Simulation summary

Within PET-OMat-S (machine-learned potential), B2 AuZn is found to have an average volume per atom of 16.2 Å^3/atom. When AuZn (Pm-3m) is measured, the volume is 16.23 Å³/atom (diffraction).
Within PET-OMAD-S (machine-learned potential), NbAs2 (C2/m) is found to have an average volume per atom of 17.8 Å^3/atom. In the lab, it shows a volume of 18.01 Å³/atom (295 K, diffraction).
InAlP2 (P3m1) (-0.8% biaxial strain in the (0001) plane) was studied in PBEsol, where its average volume per atom equals 22.5 Å^3/atom.
zinc-blende BeSe (F-43m) (-1.5% uniaxial strain along [111]) was studied in GFN1-xTB (tight binding), where its average volume per atom equals 16.8 Å^3/atom.
Within PET-OMat-S (machine-learned potential), ferroselite (FeSe2) (uniaxial strain ∥ [001]: -2%) is found to have an average volume per atom of 16.4 Å^3/atom. As measured, unstrained FeSe2 (Pnnm) has a volume of 16.61 Å³/atom (diffraction).
Within PET-MAD-S 1.6+D3(BJ) (machine-learned potential), hexagonal LiO (P63/mmc) (at 1.5 GPa) is found to have an average volume per atom of 7.5 Å^3/atom. When LiO (P63/mmc) at ambient pressure is measured, the volume is 8.37 Å³/atom (diffraction).
Within PBEsol, MgCdTe2 (P3m1) is found to have an average volume per atom of 33.8 Å^3/atom.
Within GFN1-xTB (tight binding), SiC (P3m1) is found to have an average volume per atom of 11.3 Å^3/atom. In the lab, SiC (R3m) shows a volume of 10.33 Å³/atom (diffraction).